DFT results

When ZrCr3N4 (space group Cmmm) (at 9 GPa) is calculated with r2SCAN, the net moment is 1.05 μB/atom.
When CoIr (space group P6_3/mmc) is calculated with PBEsol (remark: not the ground state), the net moment is 0.97 μB/atom.
We ran LDA on MnBr2 (space group C2/m) (+1.6% biaxial strain in the (001) plane) and found that its net moment is 0.00 μB/atom.
We ran LDA on Cr4MnFeB4 (space group P4/m) (ε_[001] = +1.5%, uniaxial) and found that its net moment is 0.24 μB/atom.
When W2MoReSe8 (space group P3m1) (at 8 GPa) is calculated with LDA, the net moment is 0.00 μB/atom.
We ran PBEsol on BaLaFe2O6 (space group Fm-3m) (ε_[111] = -1%, uniaxial) and found that its net moment is 0.65 μB/atom.
When perovskite RbMnF3 (space group Pm-3m) (biaxially strained by +1.6% in the (001) plane) is calculated with r2SCAN, the net moment is 0.00 μB/atom.
When a sheet of HfVS3Se (in the unit cell of HfSnS3Se) is calculated with rev-vdW-DF2, the net moment is 0.17 μB/atom.
We ran PBE on CrMnS2 (space group P4/mmm) (remark: doubtful) and found that its net moment is 0.06 μB/atom.
We ran PBE on MnNiZn2Te4 (space group Pmm2) (biaxially strained by +2% in the (001) plane) (remark: doubtful: the k-mesh, or the interpolation on it, may be too coarse) and found that its net moment is 0.41 μB/atom.
When MnFeNi6 (space group P4/mmm) is calculated with r2SCAN, the net moment is 1.32 μB/atom.
When a sheet of VNbS4 (+2% in-plane biaxial strain) is calculated with PBEsol, the net moment is 0.16 μB/atom.
When melilite-type Ba2CoGe2O7 is calculated with PBE+U, the net moment is 0.00 μB/atom. Experiment gives it a saturation moment per atom of 0.275 μB (in a saturating field, in the basal plane, 4 K, magnetization).
We ran LDA on LaMnZn2 (space group P4/mmm) (-3% uniaxial strain along [100]) and found that its net moment is 0.78 μB/atom.
When MgFeTe2 (space group P-4m2) is calculated with HSE06 (remark: not the ground state), the net moment is 1.00 μB/atom.
We ran PBE on CuFeOS (space group P3m1) (in the unit cell of CuFeOSe) and found that its net moment is 1.09 μB/atom.